First-principles data

Compound, Space group, System, Method, Remark, Result, lab value
Cd₃Sn₂Se₃Te₂, "R3̄m, No. 166", -, PET-MAD-S 1.6 (machine-learned potential), -, atomic volume 27 Å3/atom, -
LaPt2As, I-42d, -, OFR2, -, atomic volume 24 Å3/atom, -
Te₂PtS₆, "C2/m, No. 12", -, optPBE-vdW, -, atomic volume 25 Å3/atom, -
TiOCl, "Pmmn, No. 59", -1.5% uniaxial strain along [010], r2SCAN+rVV10, "doubtful: the average over energy may be far from the value at the Fermi level itself, and can even change the other way", N(E) within ~0.2 eV of EF 0.504 states/eV per atom, -
SnSiGeO6, P1, +1.6% biaxial strain in the (010) plane, r2SCAN, -, a 4.956 angstrom; b 5.146 angstrom; c 5.848 angstrom; density 3.989 g/cm³; mean nearest-neighbour distance 1.699 angstrom; shortest Si nearest-neighbour distance 1.617 angstrom, -
Ca4SiGe3, Cm, -, PBEsol, -, atomic volume 24 Å3/atom, -
RhRuZr₆, "I4/mmm, No. 139", -, HSE06, -, E_f -0.4 eV/atom, -
VAg₃Sc₃Te₈, "R3̄m, No. 166", at 1.5 GPa, HSE06, -, total magnetic moment per atom 0.1 Bohr magnetons per atom, -
LiOH, "R3m, No. 160", -, PBEsol, -, density 1.768 g/cm³; a 3.400 angstrom; c 6.741 angstrom; average distance from the Li site to its 6 nearest neighbors 2.007 angstrom, "LiOH (tetragonal, P4/nmm): density 1.46 g/cm³ (298 K)"
Al₉Cu₄Ir₂, "P3̄m1, No. 164", -, SevenNet-0 (machine-learned potential), -, E_f -0.5 eV/atom, -
NiPd₂Mn, "P4/mmm, No. 123", -, PET-OMat-S (machine-learned potential), not the ground state; without LO-TO splitting, highest-frequency Γ mode without LO–TO splitting 227 cm-1, -
PtIr, "R3̄m, No. 166", -, PBEsol, -, aggregate compressional wave velocity VP 4.918 km s⁻¹; shear sound speed (polycrystalline) 2.577 km s⁻¹; θD from the mean sound velocity 351.6 K, -
C₇H₃ClN₂O₂, "P1̄, No. 2", +1.6% uniaxial strain along [010], HSE06+D3, -, atomic volume 13 Å3/atom, "unstrained C7H3ClN2O2 (P-1): volume 12.91 Å³/atom (294 K, diffraction)"
Hf₃Se₄Te₂, "C2/m, No. 12", at 1 GPa, r2SCAN+D3(BJ), -, longest Te bond length in the first coordination shell 2.868 angstrom; ΔV/V0 -3.346 %, -
Co₃ZrV₂, "P4/mmm, No. 123", -, LDA, -, N(E) within ~0.2 eV of EF 1.153 states/eV per atom; near-EF spin polarization 18.75 %; max. atomic spin moment ms 0.936 μ_B; MAE (positive for easy axis) -0.011 meV atom⁻¹; uniaxial magnetocrystalline anisotropy constant Ku (positive for easy axis) -0.140 MJ/m³; orbital moment of the most magnetic element 0.012 μ_B, -
NiNb₇, "Im3̄m, No. 229", on the lattice of V7Ni, BEEF-vdW, -, N(E) within ~0.2 eV of EF 0.731 states/eV per atom; isotropic shear modulus μ (Hill approximation) 135.1 GPa; Hill-averaged Young's modulus 367.6 GPa; elastic stiffness constant C11 619.6 GPa; elastic stiffness constant C12 350.7 GPa; elastic stiffness constant C44 135.5 GPa, -
B5P2AsSb2, P1, P1 order with 56% unlike pairs, PBEsol, -, direction-averaged hole mass mh (harmonic mean) 0.276 m0; isotropic shear modulus μ (Hill approximation) 119.1 GPa; Hill-averaged Young's modulus 275.9 GPa; maximum phonon frequency at Γ (simulation cell) 770.7 cm-1; energy relative to the C2 ordering 7.100 meV atom⁻¹; Voigt-Reuss-Hill Poisson ratio ν_VRH 0.158, -
Co₃TiB₂, "P6/mmm, No. 191", -, PET-OMat-S (machine-learned potential), -, atomic volume 10 Å3/atom, -
MoHf₂Se₃Te₃, "P3m1, No. 156", -, LDA, -, E_f -0.8 eV/atom, -
Ti2Ni3, Cmcm, -, MEAM (force field), doubtful: it relaxed to a cell whose proportions differ from the given one's by over 8%; without LO-TO splitting, highest-frequency Γ mode without LO–TO splitting 301 cm-1, -
V2Ru3Ir3, R-3m, -, PBEsol, -, calculated VBM–CBM gap 0.0 eV, -
ordered Cd₀.₇₅Zn₀.₂₅S₀.₂₅Se₀.₇₅, "P3m1, No. 156", +0.75% uniaxial strain along [1-100], MACE-MPA-0 (machine-learned potential), -, atomic volume 28 Å3/atom, -
NbW₅Ta₆, "Immm, No. 71", "-1.5% biaxial strain in the (001) plane, other dimensions held", PBEsol, -, "N(E) within ~0.4 eV of EF 0.798 states/eV per atom; strain energy 13.26 meV atom⁻¹; average in-plane normal stress (+ tensile, − compressive) -8.800 GPa", -
BiOI, -, "sheet, +1.5% biaxial strain in its plane", PBEsol, -, IP 6.4 eV, -
InS, "Pnnm, No. 58", -1.5% uniaxial strain along [100], PBEsol+D3, -, calculated VBM–CBM gap 1.5 eV, "unstrained InS (β, orthorhombic, Pnnm): band gap 2.07 eV (indirect)"
GaCrF₆, "P3̄, No. 147", -, PBEsol, doubtful, effective mass of electrons 7.17 m0, -
ZrCaSiGeO₇, "P1, No. 1", -1.6% biaxial strain in the (001) plane, GLLB-SC, -, calculated Eg^dir 8.169 eV, -
Nb3Al, P4/mmm, -, r2SCAN, -, N(E) within ~0.2 eV of EF 0.641 states/eV per atom, -
CdSe, P63/mmc, -, HSE06, doubtful, calculated VBM–CBM gap 0.8 eV, "CdSe (phase not stated): band gap 1.8 eV (300 K, direct; wurtzite or zinc blende not distinguished)"
Cr₅B₃, "I4/mcm, No. 140", -0.75% biaxial strain in the (001) plane, HSE06, -, "N(E) within ~0.4 eV of EF 0.517 states/eV per atom; strain energy 2.193 meV atom⁻¹; average in-plane normal stress (+ tensile, − compressive) -5.364 GPa", -
C₈H₅ClN₄, "P1̄, No. 2", at 3 GPa, rVV10, -, effective mass of electrons 1.21 m0, -
Al7N2P5, I-4m2, -, PBEsol, -, strong-absorption onset (α = 10 μm⁻¹) 2.543 eV; power reflection coefficient at 589 nm 29.93 %; n(589 nm) 3.402; n(193 nm) 1.698; imaginary refractive index (193 nm) 2.703, -